DFT results

With LDA, we obtain for MoPF (space group P-6m2) (remark: doubtful) a largest spin moment on one atom of 0.184 μB.

Calculations on Y2SSe2 (space group P-6m2) with GGA-PBE yield an energy of formation of -1.7 eV/atom.

Calculations on Sc2Ge2Se5 (space group P-3m1) with LDA yield an energy of formation of -1.0 eV/atom.

With GGA-PBE, we obtain for Li6In5Al (space group P3m1) (at 5 GPa) a volume of 18 Å³/atom.

With GGA-PBEsol, we obtain for TiMo3 (space group Cmmm) (using the WMo3 cell parameters) a density of states within about 0.2 eV of the Fermi level of 0.872 states/eV per atom and a mean Fermi velocity of 4.496 10⁵ m/s.

With PBE+D3(BJ), we obtain for Cs2NaAlCl6 (space group Fm-3m) (biaxially strained by -3% in the (001) plane) a volume of 26 Å³/atom.

Calculations on Hf5MoC4 (space group P-3m1) (at 2 GPa) with GGA-PBEsol yield a lattice constant a of 3.213 Å, a lattice constant c of 15.88 Å, a density of 12.12 g/cm³, a mean distance to the nearest neighbour of 2.196 Å, a shortest distance from C to its first shell of neighbours of 2.170 Å and a longest distance from C to its first shell of neighbours of 2.310 Å.

Calculations on TeP2 (space group P63/mmc) (using the WP2 cell parameters) with PET-OMAD-S (machine-learned potential) (remark: without LO-TO splitting) yield a top optical phonon of 739 cm-1.

Calculations on a two-dimensional structure of HfSe2 (hafnium diselenide) (biaxially strained in plane by -0.8%) with GGA-PBE yield an energy relative to the unstrained cell of 1.474 meV/atom and a mean in-plane stress, positive in tension of -0.720 N/m.

With GGA-PBE, we obtain for stannite-type CZTSe (biaxially strained by +4.5% in the (001) plane) a volume of 25 Å³/atom. In the lab, unstrained Cu2ZnSnSe4 (I-42m) shows a volume of 22.93 Å³/atom (diffraction).

Calculations on a two-dimensional structure of P2SeS2 (using the As2SeS2 cell parameters) with GGA-PBE yield an electron affinity of 3.8 eV.

With r²SCAN, we obtain for Cu2InAlO4 (space group C2/m) (+1% biaxial strain in (001), no Poisson relaxation) an energy relative to the unstrained cell of 3.068 meV/atom and a mean in-plane stress, positive in tension of 4.068 GPa.

With PET-OMAD-S (machine-learned potential), we obtain for Cu2Ga2SSe3 (space group C2) a volume of 21 Å³/atom.

With GGA-PBE, we obtain for Fe2Ni (space group Fd-3m) a density of 8.053 g/cm³, a mean distance to the nearest neighbour of 2.449 Å, a lattice constant a of 6.550 Å and a shortest distance from Ni to another atom of 2.716 Å.

With HSE, we obtain for MgZnO2 (space group P3m1) a calculated smallest direct gap of 3.395 eV. Experiment gives MgZnO2 (alloy, P63mc) a band gap of 4.5 eV (film).

With PBE+U, we obtain for V2Mn5SbO12 (space group C2/m) a lattice constant a of 10.75 Å, a lattice constant b of 7.597 Å, a lattice constant c of 7.428 Å and a β of the conventional cell of 133.7 °.